DFT results

| Formula | Symmetry | Case | Method | Remark | Result | expt. |
|---|---|---|---|---|---|---|
| Cu2HgSnS4 | I-42m | at 4 GPa | r²SCAN | - | unit-cell parameter a 5.499 Å; lattice parameter c 10.74 Å; calculated density 5.875 g/cm³; average distance from each atom to its closest neighbor 2.317 Å; min. S–1NN distance 2.265 Å; first-shell S bond distance (max.) 2.531 Å | Cu2HgSnS4 (stannite, I-42m) at ambient pressure: density = 5.646 g/cm³ (300 K, X-ray); Cu2HgSnS4 (I-42m) at ambient pressure: a = 5.57 Å |
| Ba5Ga5Sn | P-6m2 | +2.4% biaxial strain in the (0001) plane | r²SCAN | - | unit-cell parameter a 6.141 Å; lattice parameter c 10.72 Å; calculated density 5.474 g/cm³; average distance from each atom to its closest neighbor 3.127 Å; min. Ba–1NN distance 3.505 Å; first-shell Ba bond distance (max.) 4.403 Å | unstrained Ba5Ga5Sn (P-6m2): a = 5.995, c = 10.86 Å (diffraction) |
| Ga6NP5 | P3m1 | - | r²SCAN | - | unit-cell parameter a 3.760 Å; lattice parameter c 18.38 Å; calculated density 4.334 g/cm³; average distance from each atom to its closest neighbor 2.255 Å | - |
| HfMnCoPt | Pmmm | biaxially strained by +0.5% in the (001) plane | GGA-PBEsol | - | unit-cell parameter a 3.679 Å; b 3.887 Å; lattice parameter c 4.023 Å; calculated density 14.07 g/cm³; average distance from each atom to its closest neighbor 2.676 Å; min. Mn–1NN distance 2.676 Å | - |
| V5Ge3 | P63/mcm | -1% uniaxial strain parallel to [1-100] | r²SCAN | doubtful | unit-cell parameter a 7.216 Å; lattice parameter c 4.949 Å; calculated density 6.984 g/cm³; average distance from each atom to its closest neighbor 2.472 Å; min. Ge–1NN distance 2.463 Å; first-shell Ge bond distance (max.) 2.962 Å | unstrained V5Ge3 (D8_8 type, P63/mcm): a = 7.273, c = 4.958 Å (hot-pressed specimen with 40 at-% Ge, X-ray diffraction) |
| BaCaRh4In2 | P2/m | - | r²SCAN | - | unit-cell parameter a 5.950 Å; b 4.617 Å; lattice parameter c 7.455 Å; calculated density 6.958 g/cm³; average distance from each atom to its closest neighbor 2.720 Å; angle β between the conventional lattice vectors a and c 107.4 deg | - |
| KPdF6 | R-3m | - | r²SCAN | - | unit-cell parameter a 7.415 Å; lattice parameter c 7.191 Å; calculated density 3.776 g/cm³; average distance from each atom to its closest neighbor 1.994 Å; min. K–1NN distance 2.764 Å; first-shell K bond distance (max.) 2.907 Å | - |
| SnS2 (stannic sulfide) | - | atomically thin sheet | r²SCAN | - | unit-cell parameter a 3.670 Å; average distance from each atom to its closest neighbor 2.574 Å; z_max − z_min of the atomic positions 2.925 Å; min. Sn–1NN distance 2.574 Å; first-shell Sn bond distance (max.) 2.574 Å | - |
| Ti2NbNi3Cu3Al3 | Imm2 | under 10 GPa pressure | r²SCAN | - | unit-cell parameter a 4.117 Å; b 12.36 Å; lattice parameter c 5.864 Å; calculated density 7.083 g/cm³; average distance from each atom to its closest neighbor 2.495 Å; min. Ti–1NN distance 2.494 Å | - |
| ScNbCo4 | F-43m | - | r²SCAN | - | unit-cell parameter a 6.719 Å; calculated density 8.180 g/cm³; average distance from each atom to its closest neighbor 2.504 Å | - |
| Mn2Co21B6 | Fm-3m | - | GGA-PBEsol | - | unit-cell parameter a 10.27 Å; calculated density 8.661 g/cm³; average distance from each atom to its closest neighbor 2.081 Å; min. Mn–1NN distance 2.318 Å; first-shell Mn bond distance (max.) 2.318 Å | - |
| CsSn2Br5 | I4/mcm | +1.5% uniaxial strain along [110] | r²SCAN | - | unit-cell parameter a 8.626 Å; lattice parameter c 15.55 Å; calculated density 4.421 g/cm³; average distance from each atom to its closest neighbor 2.896 Å; min. Br–1NN distance 2.715 Å; first-shell Br bond distance (max.) 3.166 Å | unstrained CsSn2Br5 (I4/mcm): a = 8.483, c = 15.28 Å (diffraction structure refinement) |
| Rh4BiP3S4 | R3 | - | HSE | - | unit-cell parameter a 8.259 Å; lattice parameter c 9.767 Å; calculated density 7.269 g/cm³; average distance from each atom to its closest neighbor 2.260 Å | - |
| ZnSnSCl2 | Cmcm | +0.8% uniaxial strain parallel to [001] | r²SCAN+rVV10 | - | unit-cell parameter a 3.788 Å; b 12.87 Å; lattice parameter c 9.191 Å; calculated density 4.256 g/cm³; average distance from each atom to its closest neighbor 2.513 Å; min. Sn–1NN distance 2.626 Å | - |
| K2CrSiO5 | Pmmn | - | PBE+U | - | unit-cell parameter a 6.417 Å; b 6.714 Å; lattice parameter c 5.950 Å | - |
| BaCrO4 (barium chromate(VI)) | I41/a | under 10 GPa pressure | HSE | - | unit-cell parameter a 5.130 Å; lattice parameter c 12.76 Å; calculated density 5.010 g/cm³; average distance from each atom to its closest neighbor 1.789 Å; min. Ba–1NN distance 2.644 Å; first-shell Ba bond distance (max.) 2.687 Å | BaCrO4 (Pnma) at ambient pressure: density = 4.5 g/cm³ (288 K, printed as specific gravity) |